Computed values

HfTa₂N [P4/nmm, tetragonal] / the Boltzmann equation for a metal (on r²SCAN's electron-phonon coupling, with PBEsol's spin-orbit correction) / electron mean free path at room temperature: 3.5 nm / ρph(300 K): 37.66 μΩ·cm / r2SCAN resistivity of a square wire of width 8 nm at room temperature, including any spin-orbit correction: 43.8 μΩ·cm / Drude relaxation time at room temperature (r2SCAN, with any spin-orbit correction): 6.7 fs / resistivity anisotropy ρ_max/ρ_min (r2SCAN, with any spin-orbit correction): 1.83 / minimum over directions of the phonon-limited resistivity ρ at room temperature (r2SCAN, with SOC correction if any): 31.98 μΩ·cm
Ti₂FeSi₂ [C2/m, monoclinic] / optB88-vdW / mass per unit volume: 4.91 g cm⁻³ / energy above the convex hull of competing phases: 28 meV/atom / Fermi-level density of states: 0.52 per eV per atom
Y₂BeO₄ [Pnma, orthorhombic] / r²SCAN+rVV10, averaged at 300 K / average hole effective mass: 2.64 m₀
Cs₂LiIr(CN)₆ [Fm3̄m, cubic] / a learned potential, harmonic, on a structure that the potential relaxed and DFT didn't / lowest Γ-point optical phonon frequency from a machine-learned potential (negative if imaginary): -64 1/cm / maximum phonon frequency at Γ from a machine-learned interatomic potential (no NAC): 2228 1/cm / lowest vibrational wavenumber among modes that double the unit cell (machine-learned force field, negative when imaginary): -62 1/cm / imaginary soft-mode frequency from an ML potential (most negative value, 0 if none): -64 1/cm / upper limit of the phonon spectrum predicted by an ML potential: 2229 1/cm
kesterite Ag₂FeSnS₄ / r2SCAN / atomic volume: 22.9 Å3/atom; vs experimental value: Ag2FeSnS4 (I-42m): volume 22.57 Å³/atom (diffraction)
defect chalcopyrite CdAl2Se4 [I-4] / r²SCAN+rVV10 / shear modulus: 21 GPa / modulus of elasticity in tension: 55 GPa
double perovskite LiBa₂ReO₆ [Fm3̄m, cubic] / r2SCAN / atomic volume: 13.4 Å3/atom
FeAl2Se4 [P-3m1] / r²SCAN+rVV10 / bulk modulus K: 38 GPa
Ag₃Te₂S(1 3 2) slab [Cmcm, orthorhombic] / r²SCAN+rVV10 / E_surf: 0.41 J m-2
Zr₂AlC MAX phase / anisotropic Eliashberg theory in r²SCAN / anisotropic Eliashberg Tc (r2SCAN, with any spin-orbit correction): 0.3 K
Ca2Cu2HfS5 [C2/m] / r2SCAN / net magnetic moment μ: 0.00 Bohr magnetons per atom
stannite Cu₂HgSiTe₄(1 0 1) slab / r2SCAN / E_surf: 0.35 J m-2